r2SCAN meta-GGA predicts that UCr6P4 (P-6m2) has a largest spin moment within a sphere of 2.44 μB. r²SCAN+rVV10 gives C14H14N2NiO5S2 (P-1) a mean electron effective mass of 21.00 m_e. r2SCAN meta-GGA predicts that langbeinite-type K<sub>2</sub>Ca<sub>2</sub>(SO<sub>4</sub>)<sub>3</sub> (P2<sub>1</sub>3, No. 198) has a nearest neighbours (S–O) of 1.48 Å, a nearest neighbours (Ca–O) of 2.29 Å and a nearest neighbours (K–O) of 2.81 Å. r²SCAN+rVV10 shifted to the HSE06 gap predicts that rhombohedral Cs<sub>5</sub>AuBi<sub>2</sub> (R-3m, No. 166) has a refractive index at 589 nm (across c) of 3.32 and a refractive index at 589 nm (along c) of 5.31. r2SCAN meta-GGA gives Hf2V3Ru (R-3m) a mean Bader charge (Hf) of 1.18 e, a mean Bader charge (V) of -0.02 e and a mean Bader charge (Ru) of -2.29 e. r2SCAN meta-GGA predicts that C40 niobium disilicide has a mean interband ε2 from 800 to 2500 nm of 15. r²SCAN+rVV10 gives monoclinic Cs<sub>3</sub>Pb<sub>2</sub>PaSe<sub>6</sub> (C2/m, No. 12) a mean Bader charge (Cs) of 0.77 e, a mean Bader charge (Pb) of 0.97 e, a mean Bader charge (Pa) of 2.17 e and a mean Bader charge (Se) of -1.07 e. r2SCAN meta-GGA predicts that orthorhombic Ca<sub>2</sub>In<sub>2</sub>O<sub>5</sub> (Pnma, No. 62) has a bulk modulus of 109 GPa. r2SCAN meta-GGA predicts that hexagonal BaPtZn (P-6m2, No. 187) has a nearest neighbours (Pt–Zn) of 2.56 Å and a nearest neighbours (Ba–Zn) of 3.44 Å. r²SCAN+U gives tetragonal Fr<sub>4</sub>PuO<sub>5</sub> (I4, No. 79) a computed least direct gap of 1.79 eV and a computed band gap with spin-orbit coupling of 1.78 eV. r²SCAN+rVV10 predicts that trigonal La<sub>2</sub>GeBr<sub>2</sub> (P-3m1, No. 164) has a volume of 33.3 Å³/atom. r²SCAN+rVV10 shifted to the HSE06 gap predicts that monoclinic TeF<sub>4</sub> (tellurium(IV) fluoride) (C2/c, No. 15) has a refractive index at 589 nm (along b) of 1.53, a refractive index at 589 nm (nearly perpendicular to the bc plane) of 1.62 and a refractive index at 589 nm (at 3° from c) of 1.68. r2SCAN meta-GGA predicts that rhombohedral Ac<sub>3</sub>CmZr<sub>4</sub>O<sub>14</sub> (R-3m, No. 166) has an energy above hull of 2 meV/atom, a cohesive energy of 7.24 eV/atom, a density of 7.72 g/cm³, a net moment of 7 μB per formula unit and a formation energy with spin-orbit coupling of -3.737 eV/atom. HSE06 hybrid DFT gives TbTaO4 (C2/c) (remark: 4f levels left out) a computed least direct gap of 5.91 eV, a computed band gap with spin-orbit coupling of 5.70 eV and a computed least direct gap with spin-orbit coupling of 5.87 eV. In the lab, it shows a band gap of 4.0 eV (optical transmittance). HSE06 hybrid DFT predicts that tetragonal Li<sub>6</sub>CuO<sub>4</sub> (P4<sub>2</sub>/nmc, No. 137) has a sizes of the largest moments within atomic spheres (Cu) of 0.73 μB. r²SCAN+rVV10 shifted to the HSE06 gap gives YCuSnTe3 (Cmcm) a refractive index at 589 nm (along a) of 5.55, a refractive index at 589 nm (along b) of 5.00 and a refractive index at 589 nm (along c) of 4.79. HSE06 hybrid DFT predicts that cubic BaAg<sub>4</sub>Cu<sub>3</sub>F<sub>12</sub> (Im-3, No. 204) has a sizes of the largest moments within atomic spheres (Cu) of 0.80 μB. r²SCAN+rVV10 gives Sn2SeCl2 (R-3m) a volume of 28.5 Å³/atom. r²SCAN+rVV10 gives orthorhombic Tl<sub>3</sub>NbSe<sub>2</sub>S<sub>2</sub> (Fmm2, No. 42) an electrons per atom (filled shells, S 3p) of 4.5 and a band centre from the valence band top (filled shells, S 3p) of -2.24 eV. r2SCAN meta-GGA gives monoclinic MoAs<sub>4</sub> (C2/c, No. 15) a computed band gap of 0.00 eV. r2SCAN meta-GGA predicts that tetragonal Ti<sub>2</sub>Mn<sub>2</sub>Ir<sub>2</sub>AlSi (P-4m2, No. 115) has an electrons per atom (filled shells, Al 3p) of 2.5, a band centre from the Fermi level (filled shells, Al 3p) of -3.93 eV, an electrons per atom (filled shells, Si 3p) of 3.0 and a band centre from the Fermi level (filled shells, Si 3p) of -4.85 eV. r²SCAN+rVV10 predicts that Tl2HgUS4 (P2/m) has a hole mass (at 5° from [101]) of 0.71 m_e, a hole mass (at 4° from [10−1]) of 2.0 m_e and a hole mass (along b) of 2.8 m_e. r2SCAN meta-GGA gives BaNiIrAs2 (I-4m2) a plasma frequency of 3.80 eV, a rms Fermi velocity of 4.33 ×10⁵ m/s, a resistivity times mean free path of 16.1 ×10⁻¹⁶ Ω m², a lowest plasma frequency of 3.15 eV, a highest plasma frequency of 4.09 eV and a resistivity times mean free path along best axis of 13.4 ×10⁻¹⁶ Ω m². r2SCAN meta-GGA predicts that orthorhombic BaAgAl<sub>2</sub> (Cmcm, No. 63) has a colour CIELAB (L*) of 75, a colour CIELAB (a*) of 3, a colour CIELAB (b*) of -1 and a colour CIELAB (C*) of 3.